Simulation summary

- NaCa<sub>2</sub>SbO in P4/mmm: B3PW91 theoretical smallest direct gap 1.834 eV
- BaZrAsPO<sub>8</sub> in Cm: vdW-DF3-opt1 (remark: doubtful) mean electron mass 1.46 m_e
- In<sub>3</sub>GaSe<sub>4</sub> in R3m, biaxial ε<sub>∥</sub> = -1.5%, (0001) plane: HISS theoretical smallest direct gap 1.788 eV
- CaMg<sub>2</sub>Sb<sub>2</sub>O<sub>8</sub> in P-3: HSE06 lowest optical phonon at the zone centre (negative if imaginary) 74.44 cm⁻¹
- rock-salt CdS: r²SCAN volume 20.3 Å³/atom; vs measured: CdS (F-43m): volume = 24.81 Å³/atom (diffraction)
- TiMo<sub>2</sub>V in F-43m: AM05 volume 14.7 Å³/atom
- 15R-ZnS, -4.5% [1-100] uniaxial strain: PET-OMAD-S (machine-learned potential) volume 18.9 Å³/atom; vs measured: unstrained ZnS (15-layer polytype, R3m): volume = 19.85 Å³/atom (diffraction)
- Mo<sub>2</sub>InSn<sub>3</sub> in Fmm2: PET-OMat-S (machine-learned potential) (remark: without LO-TO splitting) top optical phonon 214 cm-1